Sc2GaN3 (No. 139) by revTPSS → hole mass (harmonic mean over directions) 0.337 m_e
Cd2ZnS3 (P3m1), Mn substituting for Zn, 1 in 4 by rev-vdW-DF2 → computed widest gap near the Fermi level 0.851 eV, computed gap between filled and empty levels 0.851 eV
monoclinic KCrF3 by PET-OMat-S (machine-learned potential) → volume 15 Å³ per atom [experiment: volume = 14.55 Å³/atom (diffraction)]
Hf2SiGe3N8 (Cm) by SevenNet-l3i5 (machine-learned potential) → shear modulus (Hill average) 69.76 GPa, Young's modulus (Hill average) 187.7 GPa, highest zone-centre vibration of the computed cell 833.4 cm⁻¹, energy of mixing from HfGe2N4 and HfSi2N4 in the R3m structure 2.959 meV/atom, Poisson's ratio (Hill average) 0.345, longitudinal speed of sound in a polycrystal 6.239 km/s
Ti2HfCN2 (No. 156) by vdW-DF-cx (remark: doubtful: it includes the strain energy of another functional's geometry) → formation energy -1.7 eV per atom
PtTe (No. 166), atomically thin sheet, layer count 4 by r2SCAN → work function 4.7 eV
tetragonal BaFe2As2 (I4/mmm), (101) surface, 3.7 Å film by PBEsol (remark: doubtful) → mean distance to the nearest neighbour 2.435 Å, distance between the film's outermost nuclei 3.105 Å, shortest distance between two atoms 2.235 Å
SnGeSe2 (No. 11), atomically thin sheet, layer count 2 by PBEsol → ionization potential 4.8 eV
SnSiO4 (No. 65), (0 1 0)-oriented surface, 9.7 Å thick film by PBEsol → surface energy 1.3 J/m²
zinc-blende AlAs, (1 1 0)-oriented surface, 6.0 Å thick film by HSEsol → electron affinity 4.9 eV [experiment: AlAs (F-43m): electron affinity = 3.5 eV (300 K)]
chalcopyrite CuGaSe2 (No. 122), neutral vacancy on the selenium sublattice (VSe), 32-atom supercell by PBEsol → mean outward shift of the defect site's first shell of neighbours 0.064 Å, largest shift of a host atom 0.640 Å
Bi3SbS3Te3 (No. 6) by PET-MAD-S 1.6+D3(BJ) (machine-learned potential) → volume 30 Å³ per atom